Simulation summary

| formula | space group | system | theory | remark | result | experiment |
|---|---|---|---|---|---|---|
| RuFe2Ni | P4/mmm | - | LDA | - | density of states within about 0.2 eV of the Fermi level 1.850 states/eV per atom; spin polarisation near the Fermi level -26.32 %; largest spin moment on one atom 2.419 μB | - |
| CSi3 | P3m1 | +1% uniaxial strain along [0001] | GFN1-xTB (tight binding) | - | lowest optical phonon at the zone centre (negative if imaginary) 131.1 cm⁻¹ | - |
| Ta2NbSi6 | C222, #21 | -3% biaxial strain in the (001) plane | r2SCAN | - | density of states within about 0.2 eV of the Fermi level 0.385 states/eV per atom; energy relative to the unstrained cell 38.51 meV/atom; mean in-plane stress, positive in tension -14.59 GPa | - |
| CdTiAs2 | R3m, #160 | - | LAK | doubtful: it includes the strain energy of another functional's geometry | formation energy -0.26 eV/atom | - |
| In2Al3BN6 | Cm, #8 | on the lattice of Ga2Al3BN6 | LDA | - | mean electron effective mass 0.35 m_e | - |
| CoCuAl5 | Cm | +2.4% uniaxial strain along [010], other dimensions held | LAK | - | density of states within about 0.2 eV of the Fermi level 0.321 states/eV per atom | - |
| Ge2HfTiO6 | P4/mmm, #123 | - | HSE06 | - | calculated band gap 2.30 eV | - |
| alpha-trisilicon tetranitride | P31c, #159 | at 3 GPa | r2SCAN | - | calculated smallest direct gap 5.324 eV | Si3N4 (P31c) at ambient pressure: optical gap = 5.6 eV (powder, diffuse reflectance edge) |
| Cu3TaSe2S2 | Cmm2, #35 | - | LDA | - | volume 20.2 Å³/atom | - |
| 2H-tin(IV) sulfide | - | -0.5% biaxial strain in the (0001) plane | MACE-MPA-0+D3(BJ) (machine-learned potential) | - | energy relative to the unstrained cell 0.631 meV/atom; mean in-plane stress, positive in tension -0.925 GPa | - |
| AgCuPdSn | F-43m, #216 | on the lattice of AgCuNiSn | PBEsol | - | mean distance to the nearest neighbour 2.680 Å; mean distance from the Pd site to its 8 nearest neighbours 2.680 Å | - |
| Hf2Pt2Se3S5 | - | 2D slab, +3% biaxial strain in its plane | PBEsol | - | mean distance to the nearest neighbour 2.486 Å; height between the outermost atoms 3.043 Å; shortest distance from Se to its first shell of neighbours 2.478 Å; longest distance from Se to its first shell of neighbours 2.688 Å | - |
| GaSc3AlN5 | R3m, #160 | - | MACE-MPA-0 (machine-learned potential) | without LO-TO splitting | highest zone-center phonon frequency 662 cm-1 | - |
| GaB4N5 | R3m, #160 | - | SevenNet-0 (machine-learned potential) | - | formation energy -0.83 eV/atom | - |
| ordered Ge0.1875Si0.8125 | Pm, #6 | +1.5% biaxial strain in the (001) plane, other dimensions held | PBE0@PBE | - | calculated band gap 1.75 eV | - |
| Au4CuIn2Sn | Pmm2, #25 | - | LDA (VWN) | - | density of states within about 0.2 eV of the Fermi level 0.344 states/eV per atom | - |
| lanthanum scandium oxide (LaScO3) | P3m1, #156 | - | HSE06 | doubtful: the step to a band edge, which was taken from another method's bands, may not hold here | calculated smallest direct gap 5.371 eV | LaScO3 (Pnma): band gap = 6.0 eV (onset of optical conductivity) |
| Ti2Ru4IrAl3 | P4mm, #99 | - | PBEsol | - | lattice constant a 3.015 Å; lattice constant c 14.97 Å; density 9.431 g/cm³; mean distance to the nearest neighbour 2.587 Å; shortest distance from Ru to its first shell of neighbours 2.561 Å; longest distance from Ru to its first shell of neighbours 2.625 Å | - |
| ordered Sn0.5Ge0.5Se | - | 2D slab, +3.2% uniaxial strain in its plane, at right angles to a shortest lattice vector | PBE | without LO-TO splitting | highest zone-center phonon frequency 217 cm-1 | - |
| zinc germanium dinitride (ZnGeN2) | R3m, #160 | - | PBE | - | formation energy 0.02 eV/atom | - |
| ordered In1.5Al0.5O3 | R3, #146 | - | SevenNet-0 (machine-learned potential) | - | shear modulus (Hill average) 64.18 GPa; Young's modulus (Hill average) 169.9 GPa; elastic constant C11 278.1 GPa; elastic constant C12 141.5 GPa; elastic constant C13 103.8 GPa; elastic constant C33 212.4 GPa | - |
| sodium bismuth disulfide (NaBiS2) | R-3m, #166 | -1.6% biaxial strain in the (0001) plane | PW91 | - | mean electron effective mass 0.25 m_e | - |
| Pt6Ge2Si | P-6 | - | SCAN | - | volume 14.8 Å³/atom | - |
| Zr3Si3N8 | R3 | - | PBE | doubtful: it includes the strain energy of another functional's geometry | formation energy -1.09 eV/atom | - |